{"compound": "actinium nitride AcN", "space_group": "P63mc", "system": "Hf substitutional on Ac (HfAc), 1 in 18", "method": "r²SCAN", "lattice constant a [Å]": 4.222, "lattice constant c [Å]": 6.284, "mean distance from the doped site to its 4 nearest neighbours [Å]": 2.103, "change in volume per atom [%]": -2.797}
{"compound": "NbVO5", "space_group": "Cc", "system": "neutral O vacancy (site 4 of 5), 28-atom cell", "method": "PBE", "net spin moment of the cell [μB]": 1.999}
{"compound": "ordered Cd0.5Mg0.5Te", "space_group": "P3m1", "system": "neutral Mg vacancy (VMg), 36-atom cell", "method": "PBE+D3(BJ)", "remark": "doubtful", "net spin moment of the cell [μB]": 0.486, "largest spin moment on one atom [μB]": 0.046}
{"compound": "AlGa3In2N8Y2", "space_group": "Pm", "method": "LDA", "energy of mixing from In4Ga3AlN8 and Y4Ga3AlN8 in the Pm structure [meV/atom]": 16.48}
{"compound": "lanthanum iridium germanide LaIrGe3", "space_group": "I4mm", "system": "(100) surface plane, 4.5 Å film", "method": "PBE", "density of states within about 0.2 eV of the Fermi level [states/eV per atom]": 0.686}
{"compound": "gallium aluminum phosphide GaAl2P3", "system": "(010)-cut slab, about 12 Å thick ({110} on the underlying cubic axes), with As for the outermost P", "method": "PBEsol", "electron affinity [eV]": 4.3}
{"compound": "HfTiGeSi3", "space_group": "C2", "system": "(100) surface, 6.4 Å film", "method": "PBE", "density of states within about 0.2 eV of the Fermi level [states/eV per atom]": 0.564}
{"compound": "aluminum indium oxide AlInO3", "space_group": "R3c", "method": "r²SCAN", "electron effective mass [electron masses]": 0.31}
{"compound": "intermetallic Pt5Rh3", "space_group": "I4/mmm", "system": "neutral Rh vacancy (VRh) (next to 10 Pt and 2 Rh), under -0.5% of biaxial strain in the (001) plane, 32-atom cell, Rh-rich", "method": "PET-OMAD-S (machine-learned potential)", "formation energy [eV]": 1.0}
{"compound": "cobalt boride Co2B", "space_group": "I4/mcm", "method": "MACE-MPA-0 (machine-learned potential)", "volume [Å³ per atom]": 9, "measured": "volume 8.85 Å³/atom (diffraction)"}
{"compound": "Al2NP", "space_group": "P3m1", "system": "(11-20) surface, 5.2 Å film", "method": "PBE", "surface energy [J/m²]": 0.7}
{"compound": "silver tungsten oxide Ag4WO4", "space_group": "I4/mmm", "method": "WC", "theoretical band gap [eV]": 0.9}
{"compound": "HfSnSe2Te2", "space_group": "Pm", "system": "sheet, 2 layers", "method": "SCAN", "remark": "doubtful", "work function [eV]": 5.2}
{"compound": "(100)-oriented rutile-type IrO2 surface", "system": "4.5 Å film", "method": "optB86b-vdW", "theoretical band gap [eV]": 0.0, "measured": "bulk IrO2 (rutile, P42/mnm): band gap 0 eV (metallic, no gap)"}
{"compound": "gold indium oxide AuInO2", "space_group": "R-3m", "system": "neutral O vacancy (VO), 28-atom cell, from the pure elements", "method": "r²SCAN", "formation energy [eV]": 2.8}
{"compound": "AlAsGaN", "space_group": "P3m1", "method": "PBEsol", "lattice constant a [Å]": 3.566, "lattice constant c [Å]": 5.988, "density [g/cm³]": 4.674, "mean distance to the nearest neighbour [Å]": 2.060, "shortest distance between two atoms [Å]": 1.881}